* monoclinic CaLaTh₂N₄ (P2/m): r²SCAN bulk modulus 143 GPa
* Sc2VO5 (Cmc21): r2SCAN+rVV10 (remark: the magnetic order is undecided) magnetic moment 0.00 μB per atom
* monoclinic Ca₉Y₂O₁₂ (C2/m): HSE (remark: without LO-TO splitting) highest zone-center phonon 565 cm⁻¹
* monoclinic PbHfTi₂O₈ (C2/c): G0W0 with spin-orbit coupling calculated band gap 3.70 eV
* TaO(AsO4) (P41212): r²SCAN volume 15.6 Å³ per atom
* Ca2Ni5O12 (P-1): r2SCAN+U+rVV10 shear modulus 53 GPa, Young's modulus 139 GPa
* triclinic K₂₃Bi₈CuCl₄₈ (P1): HSEsol formation energy -1.68 eV per atom
* orthorhombic Pt₆Cu₃H (Pmmn): r²SCAN volume 13.2 Å³ per atom
* La2NiO4 (Cmce): r2SCAN+U largest atomic moment 1.61 μB, magnetisation 0.00 T, lead of parallel spins over the best other order -120 meV per magnetic atom; vs observed: ordered moment 1.7 μB (for Ni, roughly, by neutron diffraction)
* triclinic Ca₄Sc₇HfZr₄AsS₂₃ (P1): r2SCAN+rVV10 shear modulus 34 GPa, Young's modulus 83 GPa
* half-Heusler LuPtSb (F4̄3m): r²SCAN bulk modulus 115 GPa
* (100) defect chalcopyrite cadmium indium telluride surface (I4̄): r2SCAN+rVV10 surface energy 0.50 J/m²
* famatinite Cu₃SbS₄ (I4̄2m): RPBE adsorption energy of OH by RPBE 0.78 eV
* tetragonal La₂InGe₂ (P4/mbm): r2SCAN+rVV10 bulk modulus 63 GPa
* orthorhombic Ta₂SbO₆F₃ (I222): a learned potential, on a structure that the potential relaxed and DFT didn't volume by a learned potential, on a structure that it relaxed and DFT didn't 14.72 Å³ per atom, formation energy by a learned potential, on a structure that it relaxed and DFT didn't -2.707 eV per atom, energy above rivals by a learned potential, on a structure that it relaxed and DFT didn't 38 meV per atom
* orthorhombic ordered CdSe₀.₇₅S₀.₂₅ (Pmn2₁): HSE calculated least direct gap 1.68 eV, calculated band gap with spin-orbit coupling 1.58 eV